Computed values

ordered Mg0.5Hg0.5Br2 [P-4m2], on the lattice of MgHgCl4 by PBE+D3(BJ) -> calculated direct band gap 1.896 eV
AlGaN3Y [Cm], +4.5% shear strain between [001] and [100] by HSE06@PBE -> calculated direct band gap 3.734 eV
S6SiZn4 [Cc] by revPBE+D3(BJ) -> calculated direct band gap 1.867 eV
Mo2SSe2Te [P3m1], +1.5% biaxial strain in the (0001) plane, other dimensions held by HSE06@PBE -> calculated direct band gap 1.855 eV
Bi2GeSb2Te7 [P3m1] by DFT (LDA) (remark: doubtful: the gap is so narrow that the bands may be crossed or inverted) -> calculated direct band gap 0.114 eV
ZrSnSe4 [I-4], on the lattice of ZrSnS4 by DFT (LDA) -> calculated direct band gap 0.887 eV
ordered Hf0.5Zr0.5O2 [Pc], -0.8% biaxial strain in the (001) plane by HSE06@PBE -> calculated direct band gap 6.254 eV
Cd5Hg2SeTe6 [Imm2] by hybrid DFT (HSE06) -> calculated direct band gap 0.939 eV
Ga5InP6 [Cm] by PBE0@PBE -> calculated direct band gap 2.600 eV
HfO6Zr2 [P-3m1] by hybrid DFT (HSE06) -> calculated direct band gap 5.338 eV
ordered Cd0.75Zn0.25Se [P3m1] by hybrid DFT (HSE06) -> calculated direct band gap 1.711 eV
B2NP [R3m], +2% biaxial strain in the (0001) plane by HSE03 -> calculated direct band gap 2.093 eV
AlGa2P3 [I-4m2], +1% uniaxial strain along [100] by HSE06@PBE -> calculated direct band gap 2.420 eV
Ca2ZrTiO6 [Fm-3m] by GW (G₀W₀@PBE) -> calculated direct band gap 4.091 eV
ordered LiTa0.5Nb0.5O3 [R-3], +1.5% biaxial strain in the (0001) plane by HSE06@PBE -> calculated direct band gap 4.769 eV
ordered Mg0.5Zn0.5GeO3 [Cm] by revPBE -> calculated direct band gap 1.968 eV
1T-HfSe2 [P-3m1], -0.5% uniaxial strain along [11-20] by PBEsol0 -> calculated direct band gap 2.780 eV; vs lab value: unstrained HfSe2 (1T, P-3m1): smallest direct gap = 2.02 eV (reflectivity)
scheelite-type zirconium germanate by DFT-PBE -> calculated direct band gap 3.854 eV
anatase TiO2 [I41/amd], -0.8% biaxial strain in the (100) plane by B3LYP -> calculated direct band gap 4.147 eV; vs lab value: unstrained TiO2 (anatase, I41/amd): smallest direct gap = 3.5 eV
KFeSe2 [C2/c], +2% biaxial strain in the (001) plane by DFT (r2SCAN) -> calculated direct band gap 1.286 eV
CSiO4 [P-3m1] by BLYP -> calculated direct band gap 1.877 eV
ordered Cd0.5Zn0.5F2 [Cmmm], -3% uniaxial strain along [100], other dimensions held by DFT-PBEsol -> calculated direct band gap 2.857 eV
GeSi5N8 [Pm] by optB86b-vdW -> calculated direct band gap 4.048 eV
antifluorite sodium sulphide [Fm-3m] by GW (G₀W₀@LDA) -> calculated direct band gap 4.270 eV
layered hexagonal aluminum nitride, +2.4% uniaxial strain along [0001], other dimensions held by GW (G₀W₀@PBE) -> calculated direct band gap 4.446 eV; vs lab value: AlN (F-43m): smallest direct gap = 5.93 eV (film, spectroscopic ellipsometry)
ordered SnGeTe2.25S0.75 [P1] by hybrid DFT (HSE06) -> calculated direct band gap 0.976 eV
lead hafnate [R3m], +2% biaxial strain in the (0001) plane by hybrid DFT (HSE06) -> calculated direct band gap 4.067 eV; vs lab value: unstrained PbHfO3 (perovskite, Pbam): band gap = 3.4 eV (optical measurement)
aluminium telluride [R3], +3% shear strain between [1-100] and [0001] by HSE06@PBE -> calculated direct band gap 1.302 eV; vs lab value: unstrained Al2Te3 (hexagonal, P63mc): band gap = 2.2 eV
ordered HfSn0.5Si0.5O4 [I-4m2], -1.2% uniaxial strain along [110] by DFT-PBE -> calculated direct band gap 3.378 eV
ordered Mg0.5Zn0.5Se [P63mc], at 2 GPa by HSE06@PBE -> calculated direct band gap 2.930 eV
ordered Mg0.5Zn0.5O [P3m1], +3% uniaxial strain along [11-20], other dimensions held by PBE0 -> calculated direct band gap 4.084 eV; vs lab value: Mg0.5Zn0.5O (alloy, P63mc): band gap = 4.5 eV (film)
CuGaO4Si [Cc], +0.5% biaxial strain in the (001) plane by hybrid DFT (HSE06) -> calculated direct band gap 2.346 eV